| formula | space group | system | method | result | measured |
|---|---|---|---|---|---|
| orthorhombic In4S3 | Cmc2_1, #36 | temperature: 300 | r2SCAN | lattice thermal conductivity in its best direction at 300 K by the Boltzmann equation in r2SCAN 1.10 W/(m K); mean lattice thermal conductivity with one isotope of each element at 300 K by the Boltzmann equation in r2SCAN 0.68 W/(m K); share of the heat-carrying phonons' scattering that is by four-phonon collisions at 300 K by the Boltzmann equation in r2SCAN 23.9 %; free path beyond which half of the heat is carried at 300 K by the Boltzmann equation in r2SCAN 8.1 nm; lattice thermal conductivity along a at 300 K by the Boltzmann equation in r2SCAN 1.10 W/(m K); lattice thermal conductivity along b at 300 K by the Boltzmann equation in r2SCAN 0.48 W/(m K) | - |
| Re2IrB6 | Cmcm | - | r2SCAN | density 12.75 g/cm³; energy above competing phases 9 meV/atom; cohesive energy 6.95 eV/atom; states at Fermi level 0.23 per eV per atom | - |
| cubic spinel Zn2GeO4 | Fd-3m, #227 | - | HSE06 | calculated least direct gap 3.47 eV | Zn2GeO4 (R-3): band gap = 4.4 eV (powder, diffuse reflectance) |
| tetragonal CrGe2 | I4/mmm, #139 | NSP calculation | r2SCAN | volume 13.6 Å³ per atom | - |
| triclinic PbBi6O12 | P-1, #2 | - | HSE06 | calculated band gap 1.74 eV | - |
| rhombohedral Sb | R-3m, #166 | - | r²SCAN+rVV10 | shear modulus 29 GPa; Young's modulus 70 GPa | shear modulus = 20 GPa (trigonal), Young's modulus = 80 GPa (293 K) |
| (NO)(SO2)(BF4) | P-1 | - | rev-vdW-DF2 | net magnetic moment 0.00 μB per atom | - |
| orthorhombic BaSn | Cmcm, #63 | - | r²SCAN with the coupling to phonons | Sommerfeld coefficient γ in r2SCAN 1.33 mJ/(mol K²) | - |
| rhombohedral Sn4As3 | R-3m, #166 | - | r2SCAN | volume 25.4 Å³ per atom | volume = 24.76 Å³/atom (diffraction) |
| K2CdSiTe2Se2 | Fmm2 | - | r²SCANh, of the electrons alone, at long wavelengths | birefringence 0.433; refractive index 2.269 | - |
| orthorhombic InSbTe | Pnma, #62 | (401) facet | r²SCAN+rVV10 | surface energy 0.51 J/m² | - |
| orthorhombic MnTaNbO6 | P2_12_12, #18 | - | r²SCAN+U, with HSE06's ε∞ | highest vibration at Γ, with the longitudinal shift 875 cm⁻¹; static birefringence 1.16 | - |
| tetragonal Sr4TiMo3O12 | P4/mmm, #123 | (101) facet | r2SCAN | surface energy 1.45 J/m² | - |
| ε-Cu3Sn | Pmmn, #59 | - | r2SCAN | product of λ and the phonons' mean square energy 61 meV²; logarithmic mean energy of the phonons that couple in r2SCAN 12.3 meV | - |
| rhombohedral Ti2CO | R-3m, #166 | - | r2SCAN | bulk modulus 239 GPa | - |
| orthorhombic InGa12AlN14 | Pmc2_1, #26 | - | r2SCAN | shear modulus 109 GPa; Young's modulus 276 GPa | - |
| tetragonal Ga3AlP4 | I-42m, #121 | - | HSE06 | formation energy -0.57 eV per atom | - |
| double perovskite Sr2AlSbO6 | - | - | HSE06 | volume 11.7 Å³ per atom | - |
| tetragonal LuNbO4 | I4_1/amd, #141 | - | HSE06 | calculated least direct gap 5.74 eV; calculated band gap with spin-orbit coupling 5.71 eV; density 6.52 g/cm³; energy above competing phases 110 meV/atom | - |
| tetragonal K2(NO3)(N3) | P-42_1m, #113 | - | HSE06 | calculated least direct gap 3.57 eV | - |
| Tl2BiInSe4 | R-3m | - | r2SCAN | bulk modulus 43 GPa | - |
| orthorhombic FeSe2 | - | - | r2SCAN | volume 16.4 Å³ per atom | volume = 16.51 Å³/atom (148 K, diffraction) |
| cubic Ta6InSb | Pm-3, #200 | (100) facet | r2SCAN | work function 4.19 eV | - |
| tetragonal Ca5Ga2O3N2 | I4/mmm, #139 | - | r2SCAN | shear modulus 69 GPa; Young's modulus 169 GPa | - |
| monoclinic Te7S2 | C2, #5 | - | r²SCAN+rVV10 | volume 32.5 Å³ per atom | - |
| Ga7Te10 | R32 | temperature: 300 | r²SCAN+rVV10 | lattice thermal conductivity in its best direction at 300 K by the Boltzmann equation in r2SCAN 1.57 W/(m K); mean lattice thermal conductivity with one isotope of each element at 300 K by the Boltzmann equation in r2SCAN 1.24 W/(m K); share of the heat-carrying phonons' scattering that is by four-phonon collisions at 300 K by the Boltzmann equation in r2SCAN 17.3 %; free path beyond which half of the heat is carried at 300 K by the Boltzmann equation in r2SCAN 91.7 nm; lattice thermal conductivity along a at 300 K by the Boltzmann equation in r2SCAN 1.06 W/(m K); lattice thermal conductivity along b at 300 K by the Boltzmann equation in r2SCAN 1.06 W/(m K) | - |
| orthorhombic PdSeS | P2_12_12_1, #19 | temperature: 300 | Boltzmann equation in PET-MAD, on a structure that the potential relaxed and DFT didn't | mean lattice thermal conductivity at 300 K by the Boltzmann equation in a learned potential 10.90 W/(m K); mean lattice thermal conductivity with one isotope of each element at 300 K by the Boltzmann equation in a learned potential 11.28 W/(m K); mean width of the phonons, as a share of their frequency, at 300 K by the Boltzmann equation in a learned potential 1.18 %; share of the lattice thermal conductivity that is tunnelling between modes at 300 K by the Boltzmann equation in a learned potential 0.63 %; share of the heat-carrying phonons' scattering that is by four-phonon collisions at 300 K by the Boltzmann equation in a learned potential 13.1 %; free path beyond which half of the heat is carried at 300 K by the Boltzmann equation in a learned potential 61.7 nm | - |
| trigonal Pt2Se3S | P-3m1, #164 | - | HSE06+D3 | formation energy -0.44 eV per atom | - |
| tetragonal ZnTiN2 | I-42d, #122 | - | r2SCAN | density 4.91 g/cm³; energy above competing phases 11 meV/atom; cohesive energy 4.99 eV/atom | - |
| hexagonal TlBi2 | P6/mmm, #191 | - | anisotropic Eliashberg theory in PBEsol | superconducting temperature by anisotropic Eliashberg theory 4.7 K | superconducting temperature = 6.4 K |
| tetragonal Co2OsGe4 | I4_122, #98 | - | r2SCAN | volume 14.8 Å³ per atom | - |
| LaOI | Imm2 | - | r²SCAN+rVV10 | net magnetic moment 0.00 μB per atom | - |